Computed values

At the DFT-PBE level, VRe2As6 (P2/m) shows a volume of 18.0 Å³ per atom. According to rev-vdW-DF2, MgGeO2 (P4mm) (remark: doubtful) has a volume of 15.7 Å³ per atom. According to DFT-r2SCAN, AlSn (P3m1) has a volume of 22.3 Å³ per atom. At the rSCAN level, delta′-niobium(III) nitride (+2% biaxial strain in the (0001) plane) shows a volume of 11.2 Å³ per atom. As measured, unstrained NbN (P63/mmc) has a volume of 10.55 Å³/atom (diffraction). According to DFT-PBEsol, Hf2Zr5N7 (C2/m) (+2.4% biaxial strain in the (010) plane) has a volume of 12.0 Å³ per atom. At the DFT-PBE level, K2As2SnS6 (P-3) (+0.75% uniaxial strain along [11-20]) shows a volume of 27.2 Å³ per atom. Measurements on unstrained K2As2SnS6 (P-3) find a volume of 25.59 Å³/atom (293 K, diffraction). According to PET-OMat-S (machine-learned potential), ordered Mn3Sn0.5Ge0.5 (P4/mmm) (remark: not the ground state) has a volume of 12.9 Å³ per atom. At the PBE+U level, RbGaMnO4 (Imm2) shows a volume of 18.4 Å³ per atom. According to DFT-r2SCAN, La2LuAl3O9 (Cmmm) (at 6 GPa) has a volume of 10.2 Å³ per atom. At the DFT-PBE level, silver(I) phosphate (Ag3PO4) (C2/c) (-2% biaxial strain in the (010) plane) shows a volume of 14.3 Å³ per atom. Measurements on unstrained Ag3PO4 (P-43n) find a volume of 13.68 Å³/atom (diffraction). According to DFT-PBE, Ca2SbTaO6 (P4/mmm) has a volume of 14.3 Å³ per atom. According to DFT-PBEsol, YTaO4 (P-4m2) has a volume of 11.2 Å³ per atom. As measured, YTaO4 (P2/c) has a volume of 12.21 Å³/atom (diffraction). According to DFT-PBEsol, MgFe2O4 (I41/amd) has a volume of 10.6 Å³ per atom. Experiment gives MgFe2O4 (P4122) a volume of 9.98 Å³/atom (diffraction). At the RPBE level, InGa6Sb7 (R3m) shows a volume of 32.6 Å³ per atom. At the DFT (LDA) level, CoCuIn (P3m1) (-1% biaxial strain in the (0001) plane) shows a volume of 13.0 Å³ per atom. At the DFT (LDA) level, TiPtS2Se2 (P2/m) shows a volume of 19.1 Å³ per atom. According to DFT-r2SCAN, ordered GeSe0.8Te0.2 (C2/m) has a volume of 23.1 Å³ per atom. According to GFN1-xTB (tight binding), MoNbSe4 (P-6m2) (+0.8% biaxial strain in the (0001) plane) has a volume of 19.0 Å³ per atom. At the DFT-PBE level, Ga5AlAs5Bi (P3m1) shows a volume of 25.4 Å³ per atom. According to SevenNet-l3i5 (machine-learned potential), ordered Mg0.5Zn0.5Se (P3m1) has a volume of 25.4 Å³ per atom. At the DFT-PBEsol level, ordered Ge0.5Si0.5C (R3m) shows a volume of 11.1 Å³ per atom. According to Stillinger-Weber (force field), Cd4Hg2S5Te (P3m1) has a volume of 26.2 Å³ per atom. At the PET-OMAD-S (machine-learned potential) level, alpha-hafnium metal shows a volume of 21.7 Å³ per atom. In the lab, it shows a volume of 22.38 Å³/atom (diffraction). At the DFT-PBEsol level, Ir3Co5 (Fmm2) (-3.6% biaxial strain in the (100) plane) shows a volume of 11.4 Å³ per atom.